SiGe in No. 187 / LDA (remark: without LO-TO splitting) / highest-frequency Γ mode without LO–TO splitting: 468 1/cm; vs experiment: Si0.5Ge0.5 (diamond-type random alloy, Fd-3m): highest zone-centre phonon 490 cm⁻¹ (film, 300 K, Raman scattering)
Sr<sub>2</sub>SiCO<sub>6</sub> in No. 155 / HSE06@PBE / theoretical E<sub>g</sub> (direct): 5.241 eV
rhodochrosite (manganese carbonate) in R3̄c / PBEsol / calculated density: 3.816 g/cm³ / mean nearest-neighbor separation: 1.469 angstrom / a-axis lattice constant: 4.750 angstrom / lattice parameter c: 15.36 angstrom / average distance from the Mn site to its 6 nearest neighbors: 2.164 angstrom; vs experiment: density 3.69 g/cm³ (rhodochrosite), a = 4.768, c = 15.635 Å (rhodochrosite, single crystal, X-ray diffraction)
WC-type WN, biaxially strained by +3% in the (0001) plane, cell otherwise fixed / r2SCAN (remark: doubtful: the k-mesh, or the interpolation on it, may be too coarse) / density of electronic states g(E) within roughly 0.2 eV on either side of the Fermi level: 0.524 states/eV per atom
GeSi<sub>2</sub> in No. 156 / HSE06 / theoretical VBM–CBM gap: 0.88 eV
NbP in No. 187 / PET-OMAD-S (machine-learned potential) / cell volume per atom: 15.5 A^3/atom
SrAl2HfO6 in Imm2, -0.8% biaxial strain in the (001) plane / PBE (remark: doubtful) / m<sub>h</sub>* (harmonic average over directions): 1.196 mₑ
CdSnN<sub>2</sub> in No. 160 / PET-OMAD-S (machine-learned potential) / cell volume per atom: 15.7 A^3/atom
BaPbTi<sub>2</sub>O<sub>6</sub> in No. 25 / PBEsol / cell volume per atom: 12.7 A^3/atom
ScBiO<sub>3</sub> in No. 9 / HSE03 / theoretical VBM–CBM gap: 3.58 eV
Y<sub>2</sub>Ge<sub>2</sub>Te<sub>5</sub> in No. 164 / rVV10 / m<sub>h</sub>* (harmonic average over directions): 1.234 mₑ / Hill shear modulus: 19.29 GPa / polycrystalline Young's modulus (Hill): 48.59 GPa / elastic stiffness constant C<sub>11</sub>: 69.02 GPa / elastic stiffness constant C<sub>12</sub>: 17.87 GPa
LiBS<sub>2</sub> in No. 156, [0001] axis strained by +2%, remaining dimensions unchanged / PBEsol / m<sub>h</sub>* (harmonic average over directions): 0.878 mₑ
ZnWO4 in P2/c, +1% uniaxial strain along [010] / PBE / a-axis lattice constant: 4.727 angstrom / lattice parameter b: 5.877 angstrom / lattice parameter c: 4.964 angstrom / calculated density: 7.544 g/cm³ / mean nearest-neighbor separation: 1.893 angstrom / shortest bond length from Zn to its first coordination sphere: 2.070 angstrom; vs experiment: ZnWO4 (monoclinic wolframite, P2/c): a = 4.684, b = 5.71, c = 4.922 Å (powder, diffraction, on the paper's own axes); unstrained ZnWO4 (P2/c): density 7.8 g/cm³ (experimental density)
SnSi<sub>2</sub>O<sub>6</sub> in No. 5 / HSE06@PBE / theoretical E<sub>g</sub> (direct): 5.257 eV
InGaBi<sub>2</sub> in No. 156 / PBE / density of electronic states g(E) within roughly 0.2 eV on either side of the Fermi level: 0.087 states/eV per atom
NbWS<sub>4</sub> in No. 8 / r2SCAN+D3(BJ) / cell volume per atom: 18.5 A^3/atom